First-principles data

Crystal  Space group  System  lab value  Functional  Remark  Highest optical phonon frequency at Γ [1/cm]
HfTi2Mo2N5  R3m  -  -  SevenNet-l3i5 (machine-learned potential)  without LO-TO splitting  573
Au3InBi  P3m1  -  -  PET-OMat-S (machine-learned potential)  without LO-TO splitting  124
α-alane (aluminum hydride)  -  -  -  PBEsol  without LO-TO splitting  1937
NaCl (sodium chloride)  -  (110)-plane biaxial strain: +2.25%  NaCl (Fm-3m): highest zone-centre phonon 164 cm⁻¹ (film, far-infrared transmission)  PBEsol  without LO-TO splitting  165
WNi7  P-6m2  -  -  PBEsol  without LO-TO splitting  301
ZnHg4S4Se  P1  -  -  Stillinger-Weber (force field)  without LO-TO splitting  410
BaLaPSe  R3m  -  -  MACE-MPA-0+D3(BJ) (machine-learned potential)  without LO-TO splitting  224
Cr2FeGaN  P4/mmm  -  -  LDA  without LO-TO splitting  658